DFT results

LiAlSe2 [I-42d], -1.6% uniaxial strain along [100] | DFT (LDA) | cell volume per atom: 22.1 Å³/atom
In2AsSb2P5 [I-4m2, No. 119] | DFT-r2SCAN | cell volume per atom: 24.5 Å³/atom
Lu2NO [R-3m, No. 166] | DFT-r2SCAN | cell volume per atom: 13.1 Å³/atom
TaCoNiGa [P-42m, No. 111] | PET-OMat-S (machine-learned potential) | cell volume per atom: 13.3 Å³/atom
Nb7Mo [I4/mmm, No. 139] | DFT (LDA) | cell volume per atom: 16.9 Å³/atom
SnSi8C [R3m, No. 160], under 3 GPa | DFT (LDA) | cell volume per atom: 18.1 Å³/atom
MnPd2 [Fmmm] | DFT-PBEsol | cell volume per atom: 14.1 Å³/atom
NbMo2SiC4 [P3m1, No. 156], ordered P3m1 structure with 10% unlike-atom pairs | PET-OMat-S (machine-learned potential) | cell volume per atom: 12.6 Å³/atom
InAl7As8 [Pmm2] | DFT-PBEsol | cell volume per atom: 23.5 Å³/atom
HfTa2SiC4 [P3m1, No. 156] | DFT-r2SCAN | cell volume per atom: 13.6 Å³/atom
BaLa2O4 [Cmcm], +0.75% uniaxial strain along [100] | DFT-PBEsol | cell volume per atom: 17.9 Å³/atom
Mg2ZnHgTe4 [Amm2, No. 38] | DFT-HSE06 | cell volume per atom: 32.9 Å³/atom
Ta11Cr [Cmmm] | DFT-r2SCAN | cell volume per atom: 17.6 Å³/atom
SrSn2Te3 [Immm] | PET-OMat-S (machine-learned potential) | cell volume per atom: 34.9 Å³/atom
GaAlTe2 [I4/mcm] | LAK | cell volume per atom: 32.3 Å³/atom
Tl3SeO4F [I4/mcm, No. 140] | DFT-PBEsol | cell volume per atom: 18.2 Å³/atom
MgHg2Zn3Te6 [P3m1, No. 156], under biaxial strain of -2.4% in the (10-10) plane | DFT-r2SCAN | cell volume per atom: 30.9 Å³/atom
Ti3Au [P4/mmm, No. 123] | OFR2 | cell volume per atom: 16.7 Å³/atom; vs experiment: Ti3Au (Pm-3m): volume 17.83 Å³/atom (diffraction)
Pb3O4 [Pbam], at 6 GPa | DFT-PBEsol | cell volume per atom: 15.2 Å³/atom; vs experiment: Pb3O4 (P42/mbc) at ambient pressure: volume 18.20 Å³/atom (293 K, diffraction)
Xe [P63/mmc], at 1.5 GPa | HSE06+D3 | cell volume per atom: 51.5 Å³/atom
C8H8O2Te2 [P-1, No. 2], under biaxial strain of +0.5% in the (001) plane | HSE06+D3 | cell volume per atom: 12.5 Å³/atom
pseudobrookite MgTi2O5 | GFN1-xTB (tight binding) | cell volume per atom: 9.9 Å³/atom; vs experiment: volume 11.37 Å³/atom (diffraction)
C4H5N3O2 [P1, No. 1] | rVV10 | cell volume per atom: 9.3 Å³/atom; vs experiment: volume 9.69 Å³/atom (105 K, diffraction)
Ti3SiGe [Cmcm, No. 63] | DFT-PBEsol | cell volume per atom: 16.2 Å³/atom